Computed values

We ran DFT (LDA) on Ca2IrO4 (space group I4/mmm, no. 139) (remark: without LO-TO splitting) and found that its highest Γ-point phonon frequency is 833 1/cm. We ran hybrid DFT (HSE06) on Sc2CoCGe (space group C2/m, no. 12) and found that its computed Eg is 0.00 eV. When Bi2OS2 (space group P4/nmm) (at 8 GPa) is calculated with r²SCAN+D3(BJ), the cell volume per atom is 19.7 Å³/atom. We ran DFT (LDA) on NaCaIrH6 (space group P4/nmm) and found that its cell volume per atom is 9.9 Å³/atom. We ran DFT (r2SCAN) on SrAu2SnSe4 (space group I222, no. 23) and found that its unit-cell edge length a is 6.814 Å, its b is 7.924 Å, its unit-cell edge length c is 8.524 Å, its ρ_calc is 6.611 g/cm^3, its ⟨dNN⟩ is 2.550 Å and its min. Sr–1NN distance is 3.188 Å. We ran DFT (PBEsol) on La2InTe (space group R-3m, no. 166) and found that its cell volume per atom is 33.2 Å³/atom. When V3SnO8 (space group P2) is calculated with DFT (PBEsol), the cell volume per atom is 10.2 Å³/atom. When YCuSnS3 (space group P21/m, no. 11) is calculated with DFT (PBEsol) (remark: without LO-TO splitting), the highest Γ-point phonon frequency is 302 1/cm. We ran DFT (PBEsol) on K5AgAs2 (space group R-3m, no. 166) and found that its shear modulus (VRH average) is 7.88 GPa, its Hill Young's modulus EH is 20.76 GPa, its C11 is 34.22 GPa, its C12 is 16.61 GPa and its C13 is 5.59 GPa. We ran DFT (r2SCAN) on Pt3Au5 (space group Cmmm, no. 65) (remark: doubtful) and found that its density of states within about 0.2 eV of the Fermi energy is 0.447 states/eV per atom. We ran OFR2 on TiV4W (space group F-43m, no. 216) and found that its density of states within about 0.2 eV of the Fermi energy is 1.627 states/eV per atom. We ran LAK on Cd4SnSiO8 (space group P2/m, no. 10) and found that its directionally averaged hole effective mass (harmonic mean) is 5.875 m_e. When Mg2CuAl (space group P63/mmc) is calculated with DFT (r2SCAN), the unit-cell edge length a is 4.355 Å, the unit-cell edge length c is 8.422 Å, the ρ_calc is 3.340 g/cm^3 and the ⟨dNN⟩ is 2.653 Å. We ran DFT (LDA) on HfZrNi4Si4 (space group Cmmm) (remark: doubtful: it includes the strain energy of another functional's geometry) and found that its formation energy from the elements is -0.87 eV/atom. We ran MS-B86bl on MgAgAs-type ErPdSb and found that its cell volume per atom is 23.3 Å³/atom. When Na2LaBiSe4 (space group P2/m) is calculated with PET-MAD-S 1.6 (machine-learned potential), the cell volume per atom is 27.7 Å³/atom. We ran DFT (r2SCAN) on InAl2C (space group R-3m, no. 166) and found that its cell volume per atom is 16.0 Å³/atom. We ran DFT (r2SCAN) on Nb4Mo8IrRh3 (space group Cm, no. 8) (-1.5% biaxial strain in the (001) plane) and found that its cell volume per atom is 15.5 Å³/atom. We ran hybrid DFT (HSE06) on Cs3RhF6 (space group C2/m) (-2% uniaxial strain along [010]) and found that its computed Eg (direct) is 4.693 eV. We ran HSE12s on MnFePtCo (space group Imm2, no. 44) (-3.6% uniaxial strain along [100], other dimensions held) (remark: doubtful: it relaxed to a cell whose proportions differ from the given one's by over 8%) and found that its computed Eg is 0.00 eV. We ran DFT (r2SCAN) on Pb2Sn2SeS3 (space group Cmmm, no. 65) (+0.5% uniaxial strain along [001]) and found that its maximum distance from Se to its first-shell neighbors is 3.020 Å and its mean transverse strain ε_trans is -0.153 %. When VIrRhCo (space group Pmmm) is calculated with hybrid DFT (HSE06), the density of states within about 0.2 eV of the Fermi energy is 0.341 states/eV per atom, the average band velocity magnitude at EF is 5.676 10⁵ m/s, the shear modulus (VRH average) is 195.6 GPa, the Hill Young's modulus EH is 484.8 GPa, the Poisson's ratio νH in the Hill approximation is 0.239 and the vL (polycrystal) is 6.506 km s⁻¹. We ran hybrid DFT (HSE06) on CsHg2GaTe4 (space group I222) and found that its computed Eg (direct) is 2.042 eV and its directionally averaged hole effective mass (harmonic mean) is 0.942 m_e. We ran hybrid DFT (HSE06) on CdPb4S3Se2 (space group I4/mmm) (on the lattice of MgPb4S3Se2) and found that its ⟨dNN⟩ is 2.774 Å and its mean bond length between the Cd site and its 2 nearest neighbours is 2.585 Å. We ran hybrid DFT (HSE06) on Ti5Se4 (space group I4/m, no. 87) and found that its computed Eg is 0.00 eV. We ran BEEF-vdW on trigonal GST225 (+4.5% shear strain between [1-100] and [0001]) (remark: doubtful: the k-mesh, or the interpolation on it, may be too coarse) and found that its density of states within about 0.2 eV of the Fermi energy is 0.127 states/eV per atom. When Hf3Ta2CrN6 (space group P3m1, no. 156) is calculated with SOGGA, the cell volume per atom is 10.5 Å³/atom. When HgZnTe2 (space group P63mc, no. 186) is calculated with Stillinger-Weber (force field), the incompressibility is 48 GPa. We ran PBEsol+DMFT on CsRuO3 (space group R-3m) (on the lattice of RbRuO3) and found that its largest long-lived d-shell local moment in the paramagnetic state is 0.253 μB, its maximum short-time (τ = 0) d-shell moment is 1.611 μB and its QP mass enhancement is 1.250. We ran r²SCAN+D3(BJ) on C16H4Cl4N4 (space group P-1) (at 0.5 GPa) (remark: doubtful: the cell isn't fully relaxed) and found that its cell volume per atom is 12.1 Å³/atom. When C16H4Cl4N4 (P-1) at ambient pressure is measured, the volume is 12.89 Å³/atom (296 K, diffraction). We ran HSEsol+SOC on Ti3GaC (space group Pm-3m, no. 221) (+3% biaxial strain in the (001) plane) and found that its computed Eg is 0.00 eV. We ran DFT (r2SCAN) on MgHg5SeTe5 (space group P3m1) (-0.75% uniaxial strain along [1-100]) (remark: doubtful: the k-mesh, or the interpolation on it, may be too coarse) and found that its optical reflectivity at a wavelength of 589 nm is 37.38 %, its n(589 nm) is 3.478 and its k at 589 nm is 1.472.